Task: estimate the r2SCAN+D3(BJ) result for SiO2 in P6222.
Answer: calculated minimum direct energy gap 6.548 eV
In the lab, SiO2 (P42/mnm) shows an optical gap of 8.75 eV (single crystal, 290 K, optical absorption threshold).

Task: estimate the DFT (PBEsol) result for a 2D slab of ordered MoS0.5Se1.5 (both in-plane lattice constants changed by -0.75%).
Answer: calculated minimum direct energy gap 1.609 eV

Q: What does DFT-LDA give for TiSi2O6 in C222 (biaxial ε_∥ = -1%, (001) plane)?
A: The calculated minimum direct energy gap is 4.134 eV.

Q: What does DFT (PBE) give for Li8SrMgB4O12 in P2/m?
A: The calculated minimum direct energy gap is 4.684 eV.

Task: estimate the hybrid DFT (HSE06) result for Au2BiScO4 in P-3m1 (biaxial ε_∥ = +0.75%, (0001) plane).
Answer: calculated minimum direct energy gap 2.999 eV

Task: estimate the DFT (PBE) result for Hf3N2O3 in Cmcm (at 8 gigapascals).
Answer: calculated minimum direct energy gap 3.499 eV

Q: What does LAK give for Na2AlBC2 in P-6m2 (at 6 gigapascals)?
A: The calculated minimum direct energy gap is 0.982 eV.

Task: estimate the DFT (PBEsol) result for ordered Sn0.5Ge2.5N4 in Pm (biaxial ε_∥ = +2.4%, (001) plane).
Answer: calculated minimum direct energy gap 1.372 eV

Task: estimate the DFT (PBE) result for Li7TaSe6 in R3.
Answer: calculated minimum direct energy gap 0.798 eV

Q: What does r2SCAN+rVV10 give for In3PAs2 in P3m1?
A: The calculated minimum direct energy gap is 0.374 eV.
As measured, In3PAs2 (alloy, F-43m) has a band gap of 0.7 eV (0 K, transmission edge and photoluminescence).

Task: estimate the DFT (PBEsol) result for MgBiSbSe4 in C2/m (+2% axial strain in the [100] direction).
Answer: calculated minimum direct energy gap 1.135 eV

Q: What does DFT (r2SCAN) give for Ca2BiNbO6 in I4/m (in the Sr2BiNbO6 lattice)?
A: The calculated minimum direct energy gap is 2.480 eV.